PET-MAD-S 1.6 (machine-learned potential) run on tetragonal Al3SnZn2 (space group P4/mmm) finished: mean atomic volume = 17.5 Å³/atom
r2SCAN+rVV10 run on WOCl4 (space group I4) finished: mean atomic volume = 23.1 Å³/atom; vs experiment: volume 23.94 Å³/atom (diffraction)
HSE06 run on Mg2ZnHg3Se3Te3 (space group Cm) finished: mean atomic volume = 30.3 Å³/atom
HSE06 run on monoclinic AgInO8Se2 (space group C2/m) finished: mean atomic volume = 15.6 Å³/atom
HISS+SOC run on orthorhombic C3Mo4Si (space group Pmm2) finished: mean atomic volume = 11.2 Å³/atom
HSE06 run on tetragonal AlIn2Ir3 (space group P4/mmm), +2.4% biaxial strain in the (001) plane finished: mean atomic volume = 15.8 Å³/atom
PET-OMat-S (machine-learned potential) run on rhombohedral Cu2Ir2Ni (space group R-3m) finished: mean atomic volume = 13.0 Å³/atom
HSE06 run on trigonal Ba3O2S (space group P-3m1) finished: mean atomic volume = 24.5 Å³/atom
SCAN run on tetragonal NbRh (space group P4/mmm) finished: mean atomic volume = 15.5 Å³/atom; vs experiment: volume 15.38 Å³/atom (diffraction)
mBEEF run on L12 FePt3, +1.5% uniaxial strain along [110] (remark: not the ground state) finished: mean atomic volume = 14.2 Å³/atom; vs experiment: unstrained FePt3 (Pm-3m): volume 14.42 Å³/atom (diffraction)
MACE-MPA-0 (machine-learned potential) run on hexagonal B6W2Y (space group P6/mmm) finished: mean atomic volume = 9.6 Å³/atom
PET-OMat-S (machine-learned potential) run on monoclinic GaInN6Sc4 (space group P2/m) finished: mean atomic volume = 11.5 Å³/atom
CHGNet 0.3.0 (machine-learned potential) run on orthorhombic Hf2O8TiZr (space group Cmm2), +1.2% biaxial strain in the (001) plane finished: mean atomic volume = 12.5 Å³/atom
PBEsol run on orthorhombic AsFe4P3Ra2 (space group Amm2) finished: mean atomic volume = 18.4 Å³/atom
LDA run on tetragonal AgCuS4Tl2 (space group I-42m), +3.6% biaxial strain in the (001) plane finished: mean atomic volume = 23.1 Å³/atom
r2SCAN+D3(BJ) run on 1T-Sc2CCl2 (space group P-3m1) finished: mean atomic volume = 18.0 Å³/atom
PBEsol run on hexagonal CHf2Si (space group P63/mmc) finished: mean atomic volume = 15.1 Å³/atom
HSE06 run on rhombohedral AlGaN2 (space group R3m) finished: mean atomic volume = 10.9 Å³/atom
PET-MAD-S 1.6 (machine-learned potential) run on FrBiBr6 (space group R-3), +2.25% biaxial strain in the (11-20) plane finished: mean atomic volume = 36.3 Å³/atom
PBEsol run on half-Heusler AsLiZn (space group F-43m) finished: mean atomic volume = 16.9 Å³/atom
PBEsol run on tetragonal CdIr2SiSr2 (space group P4mm) finished: mean atomic volume = 23.7 Å³/atom
vdW-DF3-opt1 run on InN (space group F-43m), -3% biaxial strain in the (110) plane finished: mean atomic volume = 15.0 Å³/atom; vs experiment: unstrained InN (P63mc): volume 15.39 Å³/atom (diffraction)
WC run on hexagonal Ru7Ta (space group P-6m2) finished: mean atomic volume = 14.0 Å³/atom
PBEsol run on tetragonal AuIn4Pd (space group P4/mmm) finished: mean atomic volume = 22.2 Å³/atom
PBEsol run on tetragonal Nb2VZn (space group P4/mmm) finished: mean atomic volume = 15.4 Å³/atom
HSE06 run on cubic AuFe4Zr (space group F-43m), -0.5% biaxial strain in the (001) plane finished: mean atomic volume = 14.7 Å³/atom
PBEsol run on rhombohedral C2Cr2Nb (space group R-3m), -0.75% uniaxial strain along [1-100] finished: mean atomic volume = 10.3 Å³/atom
PBEsol run on trigonal AsGa4N3 (space group P3m1), +1.5% uniaxial strain along [1-100] finished: mean atomic volume = 13.8 Å³/atom
r2SCAN run on tetragonal CHfInSc2 (space group P4/mmm), +1.5% uniaxial strain along [110] finished: mean atomic volume = 18.6 Å³/atom
r2SCAN+SOC run on triclinic Cl3F3RaSn (space group P1) finished: mean atomic volume = 24.5 Å³/atom
LDA run on tetragonal C6Si5Sn (space group P-4m2) finished: mean atomic volume = 11.0 Å³/atom
r2SCAN+rVV10 run on Ge2S3 (space group R-3), +1% uniaxial strain along [0001] finished: mean atomic volume = 21.4 Å³/atom